Calculated properties

Hg1 Mg1 Se1 Te1 (space group P3m1, No. 156) | SevenNet-0 (machine-learned potential) (remark: without LO-TO splitting) | maximum zone-center phonon frequency (no LO-TO splitting) 248 cm-1
Fe1 P2 W1 (space group P-6m2, No. 187) | DFT-LDA (remark: doubtful: it includes the strain energy of another functional's geometry) | relative energy vs. P63/mmc ordering 54.12 meV per atom
Mg1 Ni3 (space group I4/mmm, No. 139) | r²SCAN | cell volume per atom 11.8 Å³ per atom
Y3PbC (space group Pm-3m) | GGA-PBEsol | cell volume per atom 22.9 Å³ per atom
Cr1 Ta11 (space group Cmmm, No. 65) | PET-OMat-S (machine-learned potential) | cell volume per atom 17.8 Å³ per atom
In2BiSb (space group P-4m2) | GGA-PBEsol | cell volume per atom 36.3 Å³ per atom
Pb4 S1 Te3 (space group R3m, No. 160) | GGA-PBEsol | formation enthalpy -0.37 eV per atom
Pb2STe (space group P2/m) | HSE | relative energy vs. C2/m ordering 50.70 meV per atom
Nb3 O8 V1 (space group Pmmm, No. 47), -1.6% uniaxial strain along [100] | r²SCAN | magnetic moment 0.25 μB/atom
tetragonal SrSnO<sub>3</sub>, at 6 GPa | DFT-LDA | cell volume per atom 12.5 Å³ per atom; vs expt.: SrSnO3 (Pnma) at ambient pressure: volume = 13.07 Å³/atom (diffraction)
C<sub>20</sub>H<sub>16</sub>Br<sub>2</sub> (space group P-1, No. 2), at 3 GPa | r2SCAN+D3(BJ)+SOC | cell volume per atom 8.8 Å³ per atom; vs expt.: C20H16Br2 (P-1) at ambient pressure: volume = 10.60 Å³/atom (133 K, diffraction)
C<sub>14</sub>H<sub>18</sub>Br<sub>2</sub>At<sub>2</sub>N<sub>2</sub> (space group P-1, No. 2), -0.75% uniaxial strain along [100] | r²SCAN | cell length a 7.671 Å | cell length b 8.414 Å | cell parameter along the c axis 8.769 Å | D<sub>calc</sub> 2.615 g cm⁻³ | mean nearest-neighbour (NN) spacing 1.298 Å | shortest center-to-vertex distance in the N coordination polyhedron 1.352 Å